We ran PBE on LiSn₂ (space group P4/mmm) (compare: mixture) and found that its volume per atom (PBE) is 23.55 A^3/atom and its formation energy (DFT-PBE) is -0.207 eV atom⁻¹.
When LiAlS₄ (space group P2₁/c) (compare: mixture) is calculated with PBE, the volume per atom (PBE) is 17.20 A^3/atom and the formation energy (DFT-PBE) is -0.741 eV atom⁻¹.
We ran PBE on γ''-NbNi₃ (space group I4/mmm) (compare: structure) and found that its volume per atom (PBE) is 12.41 A^3/atom and its formation energy (DFT-PBE) is -0.306 eV atom⁻¹. In the lab, it shows a volume of 12.14 Å³/atom (diffraction). In the lab, NbNi3 (Pmmn) shows a formation enthalpy of -130 kJ/mol (give or take 0.049, by calorimetry).
We ran PBE on MgAg₄ (space group I4/m) (compare: elements) and found that its volume per atom (PBE) is 17.96 A^3/atom and its formation energy (DFT-PBE) is -0.137 eV atom⁻¹.
When MgTeO4 (space group Cmmm) (compare: structure) is calculated with PBE, the volume per atom (PBE) is 11.63 A^3/atom and the formation energy (DFT-PBE) is -1.541 eV atom⁻¹.